Simulation summary

Calculations on AlYO3 (P3m1, no. 156) with SCAN yield a lowest zone-centre optic mode frequency (negative when imaginary) of 149.4 1/cm. With SevenNet-0 (machine-learned potential), we obtain for MgGeO2 (R-3m, no. 166) a V/N of 11.1 Å3/atom. With LDA, we obtain for WMoN (R3m, no. 160) a formation energy from the elements of -0.47 eV/atom. Experiment gives PtAl (FeSi type, P213) at ambient pressure a = 4.863 Å (powder XRD with LaB6 standard). Experiment gives PtAl (P213) at ambient pressure a density of 12.8 g/cm³ (X-ray). Calculations on B20 PtAl (P213) (at 5 GPa) with PBEsol yield a unit cell dimension a of 4.831 Å, a mass density of 13.09 g/cc, an average nearest-neighbour interatomic distance of 2.578 Å, a min. Pt–1NN distance of 2.578 Å, a maximum first-shell Pt–neighbour separation r_max of 2.592 Å and a volumetric change of -2.306 %. Experiment gives NaNO3 (R-3c) a volume of 12.28 Å³/atom (diffraction). With LAK, we obtain for nitratine (nitrate of soda) a V/N of 11.6 Å3/atom. Measurements on ZnS (F-43m) at ambient pressure find a volume of 19.78 Å³/atom (diffraction). Calculations on sphalerite (zinc(II) sulfide) (pressure: 5 GPa) with PBE yield a V/N of 19.0 Å3/atom. With PBEsol, we obtain for Ta2NbN3 (P-62m) a ρ0 × λ (∥ c) of 32.79 10⁻¹⁶ Ω m². In experiments on NaBr (Fm-3m), the volume is 26.65 Å³/atom (305 K, diffraction). With PBEsol, we obtain for rock salt sodium bromide (Fm-3m, no. 225) a V/N of 25.9 Å3/atom.